Calculated properties

MgZn3O4 [Cmmm] by DFT-HSE06 -> calculated largest gap near E$_{F}$ 3.126 eV, calculated energy separation between the highest filled and lowest empty states 3.126 eV; vs observed: MgZn3O4 (alloy, P63mc): band gap 3.83 eV (film, optical absorption)
Ti$_{3}$RuPd$_{4}$ [P4/mmm, #123], Au-for-Pd substitution (next to 8 Pd, 1 Ru and 5 Ti), 1-in-16 replacement by DFT-r2SCAN -> near-Fermi-level density of states (DOS, window half-width ≈ 0.4 eV) 0.500 states/eV per atom
PdCuZnAl, (110) film, about 11 Å thick, with Ga for the outermost Al by HSEsol (remark: doubtful) -> near-Fermi-level density of states (DOS, window half-width ≈ 0.2 eV) 0.254 states/eV per atom
perovskite YTiO$_{3}$ [Pnma, #62], Pt-for-Ti substitution, 1-in-8 replacement by GAM (remark: doubtful: the moment doesn't fit the electron count, so bands are partly filled on this k-mesh) -> calculated largest gap near E$_{F}$ 0.567 eV, calculated energy separation between the highest filled and lowest empty states 0.000 eV; vs observed: undoped YTiO3 (perovskite, Pnma): band gap 1.0 eV (Mott insulator)
wurtzite GaP [P63mc], Ti substituting for Ga, 1 in 18 by r²SCAN+rVV10 -> substitution energy 0.49 eV
Ra$_{2}$GeO$_{4}$ [I4/mmm, #139], (001)-oriented surface, thickness t = 13.3 Å by HISS (remark: doubtful: it includes the strain energy of another functional's geometry) -> surface formation energy 0.22 J/m2
YCuSnS3 [#40], Co_Cu center, 1 in 6 by r²SCAN+rVV10 -> M$_{tot}$ per cell 2 Bohr magnetons, maximum local spin moment 1.790 Bohr magnetons
Ti4TaN4 [I4/m], (100) surface, 13.3 Å film by HISS -> calculated bandgap energy 0.00 eV
Ni5As2 [C2/c] by DFT-HSE06 -> near-Fermi-level density of states (DOS, window half-width ≈ 0.4 eV) 0.375 states/eV per atom
UN$_{2}$ [Fm-3m, #225], (111)-oriented surface, thickness t = 9.0 Å by DFT-r2SCAN -> electron affinity χ 4.63 eV
SrRuPF [P4/nmm], (100) surface, 10.0 Å film by vdW-DF3-opt1 -> work function φ 3.75 eV
TiAu$_{2}$Cu [P4/mmm, #123] by DFT-PBEsol -> lowest zone-centre optic mode frequency (negative when imaginary) 83.15 cm-1